Relaxed structures from a DFT study of Re on C's site in Si2CN4 (Aea2)

They can include metastable forms and reference structures, such as a clean host or a free molecule. Learned potentials proposed many of the starting structures, and made any amorphous part.

A periodic cell (C11N48ReSi24, charge +3), relaxed in DD-RSH-CAM with forces of up to 0.19 eV/Å left:
84
Lattice="10.9346 0 0 5.4673 -6.963 -7.2743 5.4673 6.963 -7.2743" pbc="T T T"
C 16.227 0.113 -14.341
N 13.466 -1.026 -12.432
N 19.429 -1.093 -12.029
C 19.188 0.074 -11.973
C 13.524 0.154 -11.985
N 18.961 1.242 -11.886
N 13.527 1.282 -11.713
Si 7.68 -4.077 -9.781
Si 13.132 -4.136 -9.675
Si 10.404 -2.794 -9.709
Si 15.858 -2.833 -9.687
Si 16.901 2.744 -9.738
Si 11.409 2.847 -9.657
Si 8.644 4.116 -9.655
N 16.605 1.099 -9.577
Si 14.186 4.191 -9.621
N 10.686 -1.141 -9.514
C 16.469 -0.078 -9.496
C 10.852 0.041 -9.486
N 16.337 -1.261 -9.381
N 11.021 1.224 -9.433
N 17.1 -3.893 -8.954
N 11.634 -3.72 -8.928
N 8.904 -3.246 -8.93
N 14.37 -3.189 -8.934
N 7.45 3.132 -8.922
N 12.916 3.236 -8.926
N 15.665 3.624 -8.922
N 10.175 3.863 -8.941
Si 6.125 -4.138 -7.269
Si 11.487 -4.07 -7.258
Si 8.772 -2.812 -7.266
Si 14.229 -2.807 -7.269
Si 7.644 2.679 -7.266
Si 13.052 2.817 -7.268
Si 15.864 3.789 -7.258
Si 10.301 4.269 -7.285
N 6.798 -6.164 -7.185
N 8.378 -1.197 -7.085
C 8.329 -0.014 -7.066
N 5.883 5.3 -7.103
N 10.241 5.97 -7.06
Re 7.321 6.143 -7.127
N 11.163 -5.745 -7.035
N 14.001 -1.142 -7.033
C 13.663 0.007 -7.048
N 8.302 1.18 -7.002
N 13.329 1.159 -7.03
N 8.704 3.913 -6.583
N 12.978 -3.701 -6.503
N 15.722 -3.382 -6.5
N 10.253 -3.156 -6.485
N 6.103 2.824 -6.484
N 11.552 3.353 -6.531
N 14.345 3.717 -6.517
N 7.545 -3.724 -6.439
Si 11.389 2.944 -4.872
Si 8.614 4.19 -4.869
Si 14.195 4.211 -4.876
Si 13.116 -4.097 -4.842
Si 4.919 -2.839 -4.837
Si 10.417 -2.705 -4.825
Si 5.952 2.703 -4.769
Si 7.677 -3.976 -4.749
N 5.286 -1.209 -4.732
C 10.917 0.123 -4.66
N 10.786 -1.065 -4.642
C 5.482 -0.048 -4.559
N 11.061 1.31 -4.625
N 5.671 1.109 -4.33
N 6.141 -3.748 -4.05
N 11.614 -3.708 -4.084
N 3.383 -3.105 -4.057
N 7.451 3.254 -4.07
N 12.893 3.357 -4.113
N 4.738 3.745 -4.1
N 10.138 3.906 -4.122
N 8.905 -3.061 -4.039
N 2.638 1.165 -2.571
C 2.643 0.047 -2.268
N 8.026 1.197 -2.195
C 8.254 0.03 -2.133
N 8.494 -1.137 -2.021
N 2.58 -1.129 -1.785

A periodic cell (C11N48ReSi24, charge +3), relaxed in r2SCAN with forces of up to 0.25 eV/Å left:
84
Lattice="10.9346 0 0 5.4673 -6.963 -7.2743 5.4673 6.963 -7.2743" pbc="T T T"
C 16.218 0.134 -14.315
N 13.45 -1.018 -12.412
N 19.428 -1.09 -12.013
C 19.206 0.094 -11.954
C 13.548 0.163 -11.95
N 19.008 1.281 -11.85
N 13.587 1.304 -11.658
Si 7.669 -4.095 -9.803
Si 16.903 2.727 -9.756
Si 13.13 -4.126 -9.688
Si 15.874 -2.852 -9.682
Si 10.389 -2.801 -9.721
Si 11.393 2.849 -9.663
Si 8.642 4.124 -9.679
Si 14.178 4.193 -9.626
N 10.684 -1.153 -9.49
C 16.514 -0.111 -9.459
C 10.82 0.047 -9.455
N 16.608 1.085 -9.544
N 10.954 1.246 -9.377
N 16.434 -1.31 -9.321
N 17.083 -3.973 -8.977
N 14.357 -3.155 -8.956
N 10.182 3.911 -8.963
N 11.619 -3.734 -8.948
N 8.882 -3.247 -8.943
N 7.462 3.112 -8.949
N 12.918 3.21 -8.945
N 15.67 3.624 -8.942
Si 6.126 -4.273 -7.279
Si 11.478 -4.044 -7.267
Si 8.742 -2.813 -7.275
Si 14.251 -2.822 -7.276
Si 7.647 2.677 -7.284
Si 13.038 2.81 -7.277
Si 15.849 3.776 -7.27
Si 10.287 4.285 -7.295
N 6.717 -6.102 -7.204
N 8.325 -1.198 -7.067
N 5.845 5.291 -7.077
Re 7.307 6.169 -7.125
N 11.148 -5.705 -6.993
N 14.045 -1.157 -6.991
C 8.335 -0.001 -7.048
C 13.681 0 -7.015
N 8.373 1.21 -6.973
N 13.322 1.161 -6.992
N 10.23 5.982 -7.034
N 11.532 3.354 -6.552
N 8.68 3.938 -6.599
N 12.978 -3.7 -6.523
N 15.725 -3.447 -6.519
N 10.246 -3.112 -6.508
N 6.09 2.788 -6.508
N 14.324 3.732 -6.536
N 7.541 -3.757 -6.446
Si 13.108 -4.079 -4.857
Si 4.924 -2.866 -4.872
Si 11.377 2.966 -4.883
Si 8.614 4.207 -4.874
Si 14.193 4.217 -4.889
Si 7.677 -3.975 -4.754
Si 10.408 -2.69 -4.836
N 5.366 -1.247 -4.78
Si 5.952 2.689 -4.781
N 10.829 -1.066 -4.611
C 5.527 -0.072 -4.577
C 10.913 0.14 -4.635
N 11.014 1.345 -4.592
N 5.689 1.098 -4.308
N 6.123 -3.796 -4.066
N 11.589 -3.73 -4.109
N 3.369 -3.059 -4.089
N 8.882 -3.009 -4.055
N 7.456 3.247 -4.092
N 12.888 3.363 -4.134
N 4.739 3.743 -4.12
N 10.149 3.956 -4.134
N 2.693 1.164 -2.637
C 2.659 0.036 -2.3
N 8.061 1.22 -2.17
C 8.264 0.034 -2.098
N 8.484 -1.148 -1.956
N 2.561 -1.137 -1.795

A periodic cell (C11N48ReSi24, net moment 1 μB), relaxed in DD-RSH-CAM with forces of up to 0.11 eV/Å left:
84
Lattice="10.9346 0 0 5.4673 -6.963 -7.2743 5.4673 6.963 -7.2743" pbc="T T T"
C 16.438 -0.038 -14.318
N 13.799 -1.175 -11.99
C 13.664 0.011 -11.956
N 19.388 -1.122 -11.905
C 19.188 0.05 -11.916
N 13.528 1.195 -11.911
N 18.988 1.224 -11.874
Si 13.113 -4.166 -9.699
Si 7.615 -3.975 -9.726
Si 10.41 -2.833 -9.696
Si 15.808 -2.792 -9.698
Si 11.501 2.777 -9.688
Si 16.913 2.808 -9.698
Si 14.2 4.141 -9.691
Si 8.743 4.055 -9.62
N 10.833 -1.218 -9.476
N 16.098 -1.15 -9.521
C 10.995 -0.039 -9.506
C 16.291 0.024 -9.532
N 11.166 1.138 -9.496
N 16.468 1.198 -9.507
N 11.608 -3.815 -8.932
N 17.073 -3.647 -8.911
N 14.331 -3.217 -8.93
N 8.892 -3.138 -8.934
N 7.5 3.064 -8.944
N 12.998 3.161 -8.931
N 10.265 3.687 -8.919
N 15.712 3.79 -8.95
Si 6.069 -4.158 -7.27
Si 11.47 -4.173 -7.255
Si 14.213 -2.857 -7.256
Si 8.768 -2.777 -7.258
Si 7.631 2.801 -7.255
Si 13.149 2.786 -7.258
Si 10.41 4.109 -7.265
Si 15.843 4.208 -7.292
N 6.228 -5.911 -7.209
N 16.011 5.897 -7.099
N 11.149 -5.821 -7.021
N 13.962 -1.2 -7.014
N 8.496 -1.134 -7.023
C 8.189 0.016 -7.006
C 13.726 -0.029 -7.042
N 13.497 1.142 -7.031
N 10.783 5.747 -7.022
N 7.881 1.164 -6.941
N 12.966 -3.759 -6.496
N 7.529 -3.689 -6.492
N 15.696 -3.346 -6.482
N 10.253 -3.212 -6.505
N 11.633 3.163 -6.516
N 6.15 3.283 -6.511
N 8.896 3.724 -6.518
N 14.358 3.769 -6.52
Si 5.96 2.825 -4.861
Si 8.695 4.135 -4.862
Si 14.194 4.198 -4.867
Si 7.698 -4.124 -4.838
Si 13.148 -4.114 -4.822
Si 4.95 -2.84 -4.83
Si 10.423 -2.797 -4.841
Si 11.444 2.843 -4.844
N 5.321 -1.194 -4.712
C 5.464 -0.008 -4.711
N 5.616 1.175 -4.685
N 10.771 -1.155 -4.644
C 10.957 0.023 -4.637
N 11.137 1.2 -4.59
N 6.189 -3.772 -4.073
N 11.642 -3.742 -4.079
N 8.919 -3.182 -4.083
N 7.464 3.202 -4.088
N 12.914 3.346 -4.104
N 4.737 3.754 -4.084
N 10.19 3.765 -4.088
N 3.437 -3.161 -4.048
N 2.383 1.313 -2.327
N 8.324 -1.198 -2.202
C 8.178 -0.017 -2.231
N 8.029 1.166 -2.221
N 2.906 -1.352 -1.749
Re 2.204 0.111 -1.139
C 0.337 -0.153 -0.221

A periodic cell (C11N48ReSi24, charge +2, atomic moments summing to 0.9 μB), relaxed in r2SCAN:
84
Lattice="10.9346 0 0 5.4673 -6.963 -7.2743 5.4673 6.963 -7.2743" pbc="T T T"
C 16.448 -0.047 -14.305
N 13.133 0.956 -12.644
C 13.573 -0.13 -12.168
N 19.021 1.149 -11.861
N 13.923 -1.211 -11.841
C 19.101 -0.054 -11.809
N 19.178 -1.259 -11.691
Si 13.177 -4.187 -9.672
Si 10.43 -2.882 -9.681
Si 15.819 -2.725 -9.744
Si 11.488 2.75 -9.689
Si 16.937 2.863 -9.683
Si 8.776 4.099 -9.694
Si 14.177 4.096 -9.736
Si 7.617 -4.158 -9.621
N 16.052 -1.075 -9.591
C 16.343 0.087 -9.484
N 11.248 1.098 -9.469
N 10.714 -1.252 -9.354
C 10.971 -0.077 -9.434
N 16.609 1.252 -9.331
N 15.705 3.84 -8.953
N 11.649 -3.85 -8.941
N 17.098 -3.55 -8.95
N 8.929 -3.324 -8.931
N 14.354 -3.15 -8.931
N 12.979 3.176 -8.926
N 7.495 3.287 -8.916
N 10.256 3.701 -8.928
Si 11.502 -4.197 -7.263
Si 5.902 -3.742 -7.289
Si 8.773 -2.813 -7.296
Si 14.109 -2.701 -7.272
Si 7.67 2.815 -7.269
Si 10.436 4.094 -7.253
Si 15.908 4.157 -7.271
N 16.133 -5.391 -7.194
Si 13.188 2.866 -7.247
Re 6.45 -6.574 -7.12
N 8.411 -1.187 -7.124
N 13.544 -1.124 -7.106
C 8.249 0.007 -7.124
N 8.089 1.2 -7.08
N 5.698 5.781 -7.128
N 11.183 -5.825 -6.959
C 13.615 0.08 -7.047
N 10.741 5.734 -7.043
N 13.678 1.281 -6.933
N 7.448 -3.674 -6.557
N 13.005 -3.786 -6.51
N 10.242 -3.259 -6.526
N 15.67 -2.83 -6.486
N 11.658 3.146 -6.484
N 6.154 3.152 -6.507
N 8.894 3.778 -6.517
N 14.376 3.911 -6.502
Si 7.598 -4.204 -4.937
Si 10.383 -2.929 -4.851
Si 13.158 -4.187 -4.845
Si 4.934 -2.749 -4.772
Si 11.494 2.705 -4.827
Si 6.005 2.795 -4.831
Si 8.774 4.037 -4.84
Si 14.196 4.123 -4.787
N 10.577 -1.275 -4.553
C 10.846 -0.1 -4.601
N 11.105 1.081 -4.583
N 5.628 1.177 -4.552
C 5.496 -0.013 -4.45
N 5.358 -1.202 -4.269
N 6.128 -3.864 -4.121
N 11.645 -3.816 -4.092
N 8.893 -3.461 -4.097
N 3.421 -3.191 -4.082
N 13.032 3.004 -4.053
N 7.526 3.157 -4.082
N 10.277 3.718 -4.099
N 4.804 3.785 -4.09
N 8.296 -1.234 -2.415
C 8.216 -0.036 -2.302
N 3.042 -1.127 -2.247
N 8.136 1.162 -2.158
C 2.638 -0.043 -2.001
N 2.136 1.055 -1.603

A periodic cell (C11N48ReSi24, atomic moments summing to 0.8 μB), relaxed in r2SCAN with forces of up to 0.13 eV/Å left:
84
Lattice="10.9346 0 0 5.4673 -6.963 -7.2743 5.4673 6.963 -7.2743" pbc="T T T"
C 16.446 -0.06 -14.283
N 13.746 -1.181 -12.004
C 13.664 0.024 -11.966
C 19.204 0.059 -11.883
N 13.578 1.226 -11.907
N 19.353 -1.134 -11.85
N 19.065 1.256 -11.84
Si 13.112 -4.173 -9.719
Si 7.614 -3.996 -9.739
Si 10.413 -2.853 -9.71
Si 15.806 -2.79 -9.715
Si 11.503 2.759 -9.706
Si 16.901 2.819 -9.709
Si 14.189 4.143 -9.702
Si 8.75 4.059 -9.641
N 16.149 -1.161 -9.482
C 11.012 -0.064 -9.485
C 16.281 0.035 -9.493
N 11.121 1.134 -9.467
N 10.917 -1.265 -9.443
N 16.395 1.233 -9.447
N 11.588 -3.878 -8.958
N 14.309 -3.183 -8.958
N 8.879 -3.118 -8.959
N 7.507 3.052 -8.975
N 13.016 3.111 -8.956
N 15.724 3.847 -8.976
N 17.054 -3.69 -8.938
N 10.28 3.699 -8.947
Si 6.066 -4.159 -7.28
Si 11.465 -4.193 -7.267
Si 14.208 -2.866 -7.271
Si 8.774 -2.761 -7.277
Si 7.612 2.815 -7.275
Si 13.145 2.774 -7.268
Si 10.409 4.09 -7.28
Si 15.819 4.247 -7.306
N 6.235 -5.892 -7.164
N 15.955 5.937 -7.076
N 11.125 -5.825 -6.964
N 13.962 -1.221 -6.967
N 8.554 -1.112 -7.018
C 8.187 0.035 -6.994
C 13.735 -0.036 -7.002
N 13.521 1.151 -6.977
N 10.828 5.706 -6.985
N 7.824 1.181 -6.908
N 12.968 -3.787 -6.52
N 7.526 -3.661 -6.511
N 15.691 -3.349 -6.501
N 10.261 -3.205 -6.53
N 11.611 3.109 -6.538
N 6.132 3.316 -6.537
N 8.884 3.731 -6.543
N 14.329 3.798 -6.541
Si 7.695 -4.107 -4.859
Si 4.949 -2.839 -4.85
Si 10.423 -2.803 -4.86
Si 5.954 2.837 -4.886
Si 11.433 2.835 -4.853
Si 8.687 4.139 -4.882
Si 14.185 4.199 -4.876
Si 13.149 -4.107 -4.836
N 5.392 -1.211 -4.732
C 5.474 -0.004 -4.731
N 5.571 1.198 -4.698
N 10.832 -1.18 -4.631
C 10.962 0.018 -4.602
N 11.093 1.215 -4.514
N 6.172 -3.803 -4.098
N 11.624 -3.78 -4.103
N 3.418 -3.108 -4.076
N 8.904 -3.145 -4.105
N 7.468 3.185 -4.113
N 12.917 3.315 -4.126
N 4.741 3.773 -4.107
N 10.195 3.801 -4.116
N 2.451 1.298 -2.322
N 8.237 -1.226 -2.155
C 8.168 -0.024 -2.208
N 8.093 1.18 -2.206
N 2.931 -1.36 -1.724
Re 2.248 0.114 -1.068
C 0.351 -0.148 -0.213

A periodic cell (C11N48ReSi24, charge -2, atomic moments summing to 0.8 μB), relaxed in r2SCAN with forces of up to 0.13 eV/Å left:
84
Lattice="10.9346 0 0 5.4673 -6.963 -7.2743 5.4673 6.963 -7.2743" pbc="T T T"
Re 20.663 -0.021 -14.447
C 16.374 0.057 -14.327
C 19.489 -0.008 -12.61
N 19.242 -1.186 -12.089
N 19.127 1.126 -12.077
C 13.691 0.047 -11.862
N 13.807 -1.156 -11.836
N 13.595 1.254 -11.817
Si 13.143 -4.304 -9.696
Si 7.687 -4.104 -9.712
Si 10.428 -2.802 -9.732
Si 15.845 -2.842 -9.708
Si 16.989 2.743 -9.734
Si 11.462 2.862 -9.718
Si 8.721 4.157 -9.723
Si 14.248 4.249 -9.61
C 16.439 -0.054 -9.473
C 10.925 0.032 -9.504
N 11.078 1.228 -9.496
N 10.783 -1.165 -9.44
N 16.05 -1.192 -9.431
N 16.812 1.089 -9.437
N 11.631 -3.776 -8.968
N 14.376 -3.303 -8.953
N 12.964 3.237 -8.967
N 15.726 3.603 -8.967
N 10.238 3.818 -8.955
N 17.13 -3.701 -8.947
N 8.921 -3.168 -8.95
N 7.533 3.188 -8.95
Si 11.473 -4.099 -7.289
Si 5.974 -4.05 -7.267
Si 8.745 -2.813 -7.275
Si 14.197 -2.827 -7.313
Si 7.725 2.796 -7.283
Si 13.088 2.798 -7.305
Si 15.909 3.943 -7.281
Si 10.387 4.198 -7.279
N 13.763 -1.207 -7.182
C 13.497 -0.037 -7.175
C 8.31 0.011 -7.087
N 13.189 1.124 -7.13
N 8.319 1.216 -7.09
N 11.045 -5.711 -7.006
N 5.307 -5.575 -7.042
N 8.314 -1.194 -7.026
N 10.736 5.828 -7.044
N 5.375 5.52 -6.889
N 7.523 -3.775 -6.515
N 12.979 -3.751 -6.55
N 10.258 -3.133 -6.509
N 15.736 -2.995 -6.532
N 6.193 2.95 -6.535
N 11.608 3.246 -6.526
N 14.405 3.526 -6.523
N 8.871 3.843 -6.524
Si 13.2 -4.269 -4.904
Si 11.479 2.858 -4.855
Si 14.211 4.182 -4.924
Si 7.7 -4.081 -4.821
Si 4.917 -2.782 -4.836
Si 10.449 -2.808 -4.819
Si 6.004 2.789 -4.836
Si 8.704 4.165 -4.837
N 10.913 -1.192 -4.555
C 10.998 0.014 -4.607
N 11.103 1.215 -4.612
C 5.424 0.006 -4.487
N 5.534 1.202 -4.492
N 5.282 -1.189 -4.415
N 11.649 -3.859 -4.135
N 6.158 -3.756 -4.12
N 3.41 -3.196 -4.111
N 8.891 -3.045 -4.069
N 7.522 3.151 -4.096
N 12.994 3.201 -4.109
N 4.794 3.802 -4.125
N 10.237 3.8 -4.113
N 7.878 0.995 -2.329
N 2.879 -1.171 -2.21
C 2.709 0.023 -2.202
N 2.542 1.217 -2.145
N 8.692 -1.161 -1.629
C 8.5 0.169 -1.549
